DFT results

crystal; symmetry; theory; total magnetic moment per atom [μB per atom]; expt.
Fe3Si; Fm-3m; DFT (PBE); 1.15; net moment 1.2 μB/atom (roughly)
Mn3Ru3Ge2; Amm2; vdW-DF-cx; 0.92; -